Calculated properties

formula, space group, method, result, measured
monoclinic HgTlIBr₂, "P2₁/m, #11", r2SCAN+rVV10, distance to the next valence band 0.00 eV, -
tetragonal In₂La₄O, "I4/mmm, #139", DFT (r2SCAN), elastic constant (C11) 109 GPa; elastic constant (C12) 38.8 GPa; elastic constant (C13) 35.8 GPa; elastic constant (C33) 75.5 GPa; elastic constant (C44) 18.9 GPa; elastic constant (C66) 39.3 GPa, -
Sc2Pd2BiSb, Pm, DFT (r2SCAN), "electrons per atom (filled shells, Bi 6p) 3.8; band centre from the valence band top (filled shells, Bi 6p) -3.34 eV; electrons per atom (filled shells, Sb 5s) 1.6; band centre from the valence band top (filled shells, Sb 5s) -10.29 eV; electrons per atom (filled shells, Sb 5p) 3.9; band centre from the valence band top (filled shells, Sb 5p) -3.53 eV", -
CoPSe, P21/c, r2SCAN shifted to the HSE06 gap, refractive index at 589 nm (at 39° from c) 4.94; refractive index at 589 nm (along b) 4.95; refractive index at 589 nm (at 24° from a) 5.43, -
RbGa3I4, Cmmm, r2SCAN+rVV10, formation energy -0.60 eV/atom, -
triclinic VRb₂Cs₃F₉, "P1̄, #2", r2SCAN+U, volume 21.8 Å³/atom, -
orthorhombic MoAlZnO₄, "Cmcm, #63", hybrid DFT (HSE06), sizes of the largest moments within atomic spheres (Mo) 1.70 μB, -
Li2CrZr2S6, C2/m, DFT (r2SCAN), net magnetic moment 0.00 μB/atom, -
HoGa2, P6/mmm, DFT (r2SCAN), volume 20.4 Å³/atom, volume = 20.51 Å³/atom (diffraction)
hexagonal InZnCe, "P6₃/mmc, #194", DFT (r2SCAN), calculated band gap 0.00 eV, -
orthorhombic BeKRbH₄, "Cmcm, #63", r2SCAN+SOC, valence spin splitting 0.00 meV; valence spin splitting coefficient α 0.00 eV Å; conduction spin splitting 0.00 meV; conduction spin splitting coefficient α 0.00 eV Å, -
orthorhombic OsB2, Pmmn, DFT (r2SCAN), mean Bader charge (Os) 0.10 e; mean Bader charge (B) -0.05 e, -
trigonal Sn₂Ir₂Mg, "P3̄m1, #164", DFT (r2SCAN), nearest neighbours (Ir–Sn) 2.67 Å; nearest neighbours (Mg–Ir) 2.75 Å, -
orthorhombic Zn₅AgPd₆, "Immm, #71", DFT (r2SCAN), colour CIELAB (L*) 80; colour CIELAB (a*) 3; colour CIELAB (b*) 5; colour CIELAB (C*) 6, -
orthorhombic AlPd₄Ge, "Pmc2₁, #26", DFT (r2SCAN), states at the Fermi level 0.22 per eV per atom, -
tetragonal Ir₂RhTi₃, "P4/mmm, #123", DFT (r2SCAN), resistivity times mean free path along worst axis 9.18 ×10⁻¹⁶ Ω m², -